According to DFT-PBEsol, chalcopyrite cadmium germanium phosphide has a volume of 22.2 Å³ per atom. Measurements on CdGeP2 (I-42d) find a volume of 22.15 Å³/atom (diffraction).

According to DFT-PBE, Ga2In2As3Sb (Pm, monoclinic) has a volume of 28.2 Å³ per atom.